First-principles data

According to rigid-ion Morse (force field), GeSi2O6 (space group C222) (+1% uniaxial strain along [010]) has a mean atomic volume of 15 Å^3/atom.

According to DFT-r2SCAN, a free-standing 2D crystal of Ge<sub>2</sub>SeTe (+0.5% equibiaxial in-plane strain) has a valence band maximum below the vacuum level of 4.4 eV.

At the SCAN level, ZrTiSi2 (space group Pmc21) (+2.4% biaxial strain in the (001) plane) shows an average DOS within approximately ±0.2 eV of the Fermi level of 0.271 states/eV per atom.

According to DFT-PBEsol, GaNi<sub>3</sub> (space group Pm-3m) has an average DOS within approximately ±0.2 eV of the Fermi level of 0.938 states/eV per atom, an average band velocity magnitude at E<sub>F</sub> of 2.338 10⁵ m/s, a spin polarization P close to the Fermi level of -40.21 % and a largest on-site spin moment of 0.257 μ_B.

At the MACE-MPA-0+D3(BJ) (machine-learned potential) level, AsGa<sub>6</sub>P<sub>4</sub>Sb (space group Cm) shows an isotropic shear modulus μ (Hill approximation) of 41.28 GPa and an E<sub>Hill</sub> of 105.5 GPa.

At the LDA (VWN) level, CuNi3 (space group Pm-3m) (remark: doubtful) shows a magnetic moment per atom of 0.3 μB/atom.

Experimentally, NaBr (Fm-3m) has a band gap of 7.1 eV. At the HSE06@PBE level, B2 sodium bromide shows a calculated E<sub>g</sub>^dir of 4.768 eV.

At the PET-MAD-S 1.6 (machine-learned potential) level, Al<sub>2</sub>Ga<sub>2</sub>Sr (space group Imm2) shows a lowest Γ-point phonon frequency excluding acoustic modes (imaginary reported as negative) of 55.34 1/cm.

According to DFT-PBEsol, CoOPtSe (space group R3m) ((0001)-plane biaxial strain: +0.8%) has a length of lattice vector a of 3.092 Å, a cell parameter along the c axis of 19.75 Å, a theoretical density of 10.63 g/cm^3, an average nearest-neighbor distance ⟨d<sub>NN</sub>⟩ of 2.049 Å, a minimum first-shell distance around Pt of 1.976 Å and a longest Pt–neighbour distance in the first coordination sphere of 1.976 Å.

According to DFT-PBEsol, CoCu (space group P-6m2) has a mean atomic volume of 11 Å^3/atom.

At the PW91 level, zincblende gallium(III) antimonide (space group F-43m) shows a mean atomic volume of 30 Å^3/atom.

According to PET-MAD-S 1.6 (machine-learned potential), FHfN (space group F-43m) has a bulk modulus B of 228 GPa.

In experiments on BaTiO3 (R3m), the volume is 12.83 Å³/atom (diffraction). According to SevenNet-l3i5+D3(BJ) (machine-learned potential), rhombohedral BaTiO3 (space group R3m) has a mean atomic volume of 13 Å^3/atom.

According to DFT-PBEsol, Mg<sub>3</sub>STe<sub>2</sub> (space group P3m1) has a mean atomic volume of 29 Å^3/atom.

At the DFT-r2SCAN level, AlN<sub>3</sub>Y<sub>2</sub> (space group C2/m) shows a length of lattice vector a of 10.47 Å, a lattice parameter b of 4.735 Å, a cell parameter along the c axis of 6.621 Å, a theoretical density of 5.251 g/cm^3, an average nearest-neighbor distance ⟨d<sub>NN</sub>⟩ of 2.174 Å and a conventional unit-cell parameter β of 108.0 deg.

Measurements on CaF2 (Pnma) find a = 6.018, b = 3.614, c = 7.023 Å (single crystal, single-crystal X-ray diffraction, on the paper's own axes). Measurements on CaF2 (cubic, Fm-3m) find a density of 3.18 g/cm³ (293 K). At the DFT-PBE level, cotunnite-type calcium difluoride shows a theoretical density of 3.342 g/cm^3, an average nearest-neighbor distance ⟨d<sub>NN</sub>⟩ of 2.334 Å, a length of lattice vector a of 6.007 Å, a lattice parameter b of 3.648 Å, a cell parameter along the c axis of 7.081 Å and a mean Ca-site bond distance (CN = 7) of 2.369 Å.

According to PBEsol+U, a free-standing 2D crystal of V<sub>2</sub>O<sub>5</sub> (vanadia) (+0.75% equibiaxial in-plane strain) has an electron affinity (EA) of 6.7 eV.

According to DFT-PBE, Ge<sub>2</sub>SeSn<sub>2</sub>Te<sub>3</sub> (space group Cm) ([001] axis strained uniaxially by -3%) (remark: doubtful) has a length of lattice vector a of 14.60 Å and a longest Ge–neighbour distance in the first coordination sphere of 3.314 Å.

According to DFT-PBE, AgCu<sub>2</sub>Sn (space group Pm) ([001] axis strained uniaxially by +3.6%) has an average DOS within approximately ±0.2 eV of the Fermi level of 0.249 states/eV per atom and a uniaxial tensile stress (negative in compression) of 1.591 GPa.

According to PET-MAD-S 1.6 (machine-learned potential), BLaNNi (space group P4/nmm) ((100)-plane biaxial strain: -1.5%) has a strain energy of 3.701 meV/atom and an average in-plane normal stress (+ tensile, − compressive) of -3.172 GPa.

According to HSE06@PBE, a free-standing 2D crystal of Bi<sub>2</sub>SeTe<sub>2</sub> (+1% equibiaxial in-plane strain) has a calculated E<sub>g</sub>^dir of 1.640 eV.

At the r2SCAN+D3(BJ) level, KAgCl<sub>2</sub> (potassium dichloroargentate(I)) (space group Cm) shows a calculated E<sub>g</sub>^dir of 2.436 eV.

At the DFT-r2SCAN level, Ga3Al3N3As2P (space group P31m) (-2.4% biaxial strain in the (0001) plane) shows an average DOS within approximately ±0.4 eV of the Fermi level of 0.098 states/eV per atom, a strain energy of 12.91 meV/atom and an average in-plane normal stress (+ tensile, − compressive) of -5.481 GPa.

At the DFT-PBEsol level, As<sub>3</sub>B<sub>4</sub>In<sub>4</sub>Sb<sub>5</sub> (space group Pmm2) shows a mean atomic volume of 23 Å^3/atom.

At the LAK level, AgCuGa (space group R3m) (remark: doubtful) shows an average DOS within approximately ±0.2 eV of the Fermi level of 0.287 states/eV per atom.

At the PBE+D3(BJ) level, InGa3N3Sb (space group Pmm2) (-0.8% uniaxial strain along [100]) shows an average DOS within approximately ±0.2 eV of the Fermi level of 0.137 states/eV per atom.

According to DFT (LDA), HfO<sub>8</sub>Zr<sub>3</sub> (space group C222) ((100)-plane biaxial strain: -1.5%) has a strain energy of 3.655 meV/atom and an average in-plane normal stress (+ tensile, − compressive) of -2.661 GPa.

At the DFT-PBE level, Al<sub>2</sub>AsSb (space group R3m) ((0001)-plane biaxial strain: +0.8%) shows a conduction-band effective mass of 0.08 mₑ.

According to DFT-r2SCAN, Ge<sub>3</sub>Si<sub>2</sub>Sn (space group Cm) has a mean atomic volume of 24 Å^3/atom.

At the PET-OMat-S (machine-learned potential) level, Ag<sub>3</sub>Hf (space group Pm-3m) (keeping the HfRh<sub>3</sub> lattice) shows a bulk modulus B of 302 GPa.

When CO2 (solid, Pa-3) is measured, the refractive index is 1.41 (at 589 nm). At the DFT-PBEsol level, α-cristobalite-like carbon dioxide shows a lowest Γ-point phonon frequency excluding acoustic modes (imaginary reported as negative) of 159.3 1/cm, an average high-frequency dielectric constant of 3.309, a n<sub>∞</sub> (orientational average) of 1.819 and a birefringence (n<sub>e</sub> − n<sub>o</sub>) of 0.005.

Experiment gives CdTiO3 (Pna21) a volume of 11.03 Å³/atom (diffraction). At the SevenNet-0 (machine-learned potential) level, perovskite cadmium metatitanate (space group Pnma) shows a mean atomic volume of 11 Å^3/atom.